Within HSE06 hybrid DFT, Nb4Mo3Ir (space group Pmmm, #47) is found to have an enthalpy of formation of -0.31 eV/atom.
Within r2SCAN meta-GGA, BaAuAgSnGe (space group C2, #5) is found to have a volume of 24.8 Å³ per atom.
AuCu (space group Pm-3m, #221) was studied in HSE06 hybrid DFT, where its calculated energy band gap equals 0.00 eV.
Within BEEF-vdW, Tl2Pb2S3 (space group C2/m, #12) (-1% (001) biaxial strain) is found to have a volume of 31.3 Å³ per atom.
YAlO3 (space group Pnma, #62) (+1.2% [100] uniaxial strain) was studied in rMS-RPBEl, where its volume equals 10.5 Å³ per atom. Measurements on unstrained YAlO3 (P63/mmc) find a volume of 12.34 Å³/atom (diffraction).
Within AM05, BaLu2O3 (space group P-3m1, #164) is found to have a bulk elastic modulus of 100 GPa.
LaCoGa3 (space group I4mm, #107) (using the LaCoSi3 cell parameters) was studied in DFT-LDA, where its density of states within about 0.2 eV of the Fermi energy equals 0.723 states/eV per atom.
Within r2SCAN meta-GGA, Lu2Hf2O7 (space group C2/m) is found to have an electron effective mass of 0.46 m_e.